Calculated properties

strontium scandium oxide (Sr3Sc2O7) (space group I4/mmm, No. 139) was studied in r2SCAN (remark: the magnetic order is undecided), where its total magnetic moment per atom equals 0.17 μB/atom.

Within r2SCAN+rVV10, the (100) surface of niobium vanadium telluride (Nb2VTe4) (space group P21/m, No. 11) is found to have a surface energy σ of 0.68 J/m^2.

Within r2SCAN, intermetallic MnCoGa2 (space group I4/mmm, No. 139) is found to have a volumetric mass density of 8.04 g/cm3, a cohesion energy of 3.57 eV per atom and a total density of states (TDOS) at EF of 0.344 per eV per atom.

In the lab, B2O3 (phase not stated) shows a band gap of 9.0 eV. B2O3-II was studied in DD-r2SCANH, where its theoretical band gap equals 12.95 eV.

Ba2Ru3O9 (space group I23) was studied in r2SCAN, where its largest atomic magnetic moment equals 1.29 Bohr magnetons, its volume magnetization μ0M equals 0.00 T, its magnitude of the spin polarization at the Fermi level equals 0.00 % and its energy of the lowest non-ferromagnetic order relative to the ferromagnetic state equals -112 meV per magnetic atom.

Within r2SCAN, rubidium titanium cadmium arsenide (RbTiCdAs2) (space group Pmmn, No. 59) is found to have a largest atomic magnetic moment of 0.34 Bohr magnetons, a volume magnetization μ0M of 0.00 T and an energy of the lowest non-ferromagnetic order relative to the ferromagnetic state of -5 meV per magnetic atom.

titanium niobium oxide (Ti2NbO5) (space group P4/mmm, No. 123) was studied in r2SCAN+U (remark: the magnetic order is undecided), where its largest atomic magnetic moment equals 1.01 Bohr magnetons, its volume magnetization μ0M equals 0.11 T and its magnitude of the spin polarization at the Fermi level equals 100 %.

Within r2SCAN, the BaC3P3O9NH10 (11-1) surface (space group P-1, No. 2) is found to have a surface energy σ of 0.35 J/m^2.

Within r2SCAN+rVV10, the (0001) surface of strontium tin antimonide (SrSn2Sb2) (space group R-3m, No. 166) is found to have a surface energy σ of 0.35 J/m^2.

Cr5Ge (space group P-3m1) was studied in r2SCAN, where its largest atomic magnetic moment equals 2.82 Bohr magnetons, its volume magnetization μ0M equals 0.30 T and its magnitude of the spin polarization at the Fermi level equals 99 %.

Within r2SCAN, intermetallic Fe8Rh3Pd (space group Immm, No. 71) is found to have a largest atomic magnetic moment of 3.27 Bohr magnetons, a volume magnetization μ0M of 2.06 T, a magnitude of the spin polarization at the Fermi level of 62 % and an energy of the lowest non-ferromagnetic order relative to the ferromagnetic state of 176 meV per magnetic atom.

niobium tungsten manganese germanide (Nb7WMn4Ge2) (space group Pmm2, No. 25) was studied in r2SCAN, where its shear modulus equals 109 GPa and its Young's modulus of elasticity equals 267 GPa.

C2Mn4Ti5V2Zr (space group I-4m2, No. 119) (double counting: fixed, bands: pbesol, kelvin: 600) was studied in PBEsol+DMFT at 600 K with a fixed double counting, paramagnetic, where its DMFT spectral gap in the paramagnetic state equals 0.0 eV, its ratio of the DMFT effective mass to the band mass equals 1.67, its DMFT electronic specific heat coefficient per formula unit equals 68.3 mJ/(mol K²), its maximum persistent local moment μ_loc (one Cartesian component, paramagnetic DMFT) equals 1.04 Bohr magnetons and its highest DMFT-calculated instantaneous local moment along the quantization axis equals 2.36 Bohr magnetons.

Within r2SCAN, intermetallic W3Ru3Cd (space group Pm, No. 6) is found to have a ΔEf of 0.06 eV per atom.

Experiment gives Fe2Hf (Fd-3m) a net moment of 1.12 μB/atom (at 4.2 K). C15 Fe2Hf was studied in r2SCAN, where its largest atomic magnetic moment equals 2.46 Bohr magnetons, its volume magnetization μ0M equals 0.99 T, its magnitude of the spin polarization at the Fermi level equals 5 % and its energy of the lowest non-ferromagnetic order relative to the ferromagnetic state equals 174 meV per magnetic atom.

Experimentally, Co0.25Pt0.75 (Pm-3m) has a saturation moment per atom of 0.61 μB. Within r2SCAN, intermetallic CoPt3 (space group P-6m2, No. 187) is found to have a total magnetic moment per atom of 0.81 μB/atom.

Within r2SCAN+rVV10, GeIn2PdTe5 (space group P63/mmc, No. 194) is found to have a ΔEf of -0.09 eV per atom.

Within r2SCAN+rVV10, Cu3Zn2O5 (space group C2/m) is found to have a ΔEf of -1.08 eV per atom.

GeTe4Y2 (space group Pnma, No. 62) was studied in r2SCAN+rVV10, where its ΔEf equals -1.15 eV per atom.

Ba2BrNaO6 (space group Fm-3m, No. 225) was studied in r2SCAN, where its shear modulus equals 55 GPa and its Young's modulus of elasticity equals 137 GPa.

CsInCl3 (space group Fm-3m) was studied in HSEsol, where its mean atomic volume equals 32.5 A^3/atom.

Within r2SCAN, Mg3ScN3 (space group R-3m) is found to have a mean atomic volume of 12.7 A^3/atom.

tungsten molybdenum nitride (WMo2N3) (space group P-62m, No. 189) was studied in r2SCAN, where its ΔEf equals -0.34 eV per atom.

Within r2SCAN, cesium praseodymium nitride (Cs3PrN2) (space group C2/m, No. 12) (remark: 4f moments left out) is found to have a total magnetic moment per atom of 0.00 μB/atom.

Within r2SCAN+rVV10, In3NbS6 (space group Imm2) is found to have a ΔEf of -0.90 eV per atom.

Within r2SCAN+U, SrLa2MnO6 (space group Cc) is found to have a largest atomic magnetic moment of 2.63 Bohr magnetons, a volume magnetization μ0M of 0.00 T and an energy of the lowest non-ferromagnetic order relative to the ferromagnetic state of -2 meV per magnetic atom.

Within r2SCAN+rVV10, the (100) surface of thallium tin sulfide (Tl2Sn2S3) (space group C2/c, No. 15) is found to have a surface energy σ of 0.39 J/m^2.

Within r2SCAN+DMFT at 600 K with a fixed double counting, paramagnetic, calcium iron arsenide (CaFe2As2) (space group I4/mmm, No. 139) (double counting: fixed, bands: r2scan, kelvin: 600) is found to have a DMFT spectral gap in the paramagnetic state of 0.0 eV.

Within r2SCAN+U, Ni2SiO5 (space group C2/m) is found to have a mean atomic volume of 11.7 A^3/atom.

Experimentally, TiO2 (rutile, P42/mnm) has a mean surface energy of 2.2 J/m² (surface enthalpy). Within r2SCAN, the (101) surface of titanium oxide (TiO2) (space group I-42d, No. 122) is found to have a surface energy σ of 1.01 J/m^2.

GeSbSe4 (space group Pm) was studied in r2SCAN+rVV10, where its mean atomic volume equals 27.6 A^3/atom.

Within r2SCAN+U, CaFeLaNiO6 (space group Pc, No. 7) is found to have a mean atomic volume of 11.1 A^3/atom.